DFT results

formula & symmetry & case & method & remark & computed band-gap energy [eV] & measured \\
\hline
Ba2O5S & C2/m & - & DFT-PBE & doubtful & 3.47 & - \\
Ni2CuSn & Cmcm & - & revPBE & - & 0.00 & - \\
HfZrW2O10 & P1 & - & HSE06@PBE & - & 3.88 & - \\
KPt2Se3 & R-3m & - & DFT-PBE & - & 0.89 & - \\
AlInN4ScY & Pmm2 & - & WC & - & 1.34 & - \\
TaNbAsP & Imm2 & - & vdW-DF-cx & - & 0.00 & - \\
r-BN & R3m & freestanding sheet, 3L & PBE0@PBE & - & 6.32 & BN (R3m): optical gap = 6.15 eV (film, 1 layer, 4 K, deep-UV reflectance contrast) \\
AuGe2Ru & Pmn21 & - & PW91 & - & 0.00 & - \\
Fe2O3 & R-3c & (0001) facet, 4.4 Å thick & r2SCAN+rVV10 & - & 0.00 & bulk Fe2O3 (α, R-3c): band gap = 2.2 eV (pure) \\
Mg5CdO6 & C2/m & (100) surface, 4.6 Å film & DFT-PBE & - & 0.00 & - \\
hexagonal TeZn & P63mc & (10-10) facet, 14.8 Å thick & DFT-PBEsol & - & 1.59 & TeZn (P63mc): band gap = 2.3 eV (nanostructure, micro-photoluminescence of single nanowires at room temperature) \\
PPdTe & Cm & (010) facet, 9.1 Å thick & DFT (LDA) & - & 0.00 & - \\
InO7Si2Y & C2 & - & DFT-HSE06 & - & 5.50 & - \\
GeSe & - & sheet & DFT (LDA) & - & 0.83 & - \\
EuGe2-type CaSi2 & P-3m1 & (11-20) facet, 3.9 Å thick & PBE+D4 & - & 0.00 & bulk CaSi2 (Cc type, tetragonal): band gap = 0 eV (a metal, no gap) \\
delta-GaSe & P63mc & freestanding sheet, 2L & PBE+D4 & - & 1.44 & GaSe (P63mc): band gap = 3.5 eV (film, 1 layer, 77 K, scanning tunnelling spectroscopy) \\